Simulation summary

NaCl-type GaN
functional: LDA
volume: 9.3 Å³ per atom
measured: GaN (P63mc): volume 11.52 Å³/atom (diffraction)

tetragonal NaInO (space group No. 123), +2.4% biaxial strain in the (001) plane, other dimensions held
functional: r2SCAN
density of states within about 0.2 eV of the Fermi level: 0.205 states/eV per atom
mean Fermi velocity: 5.862 10⁵ m/s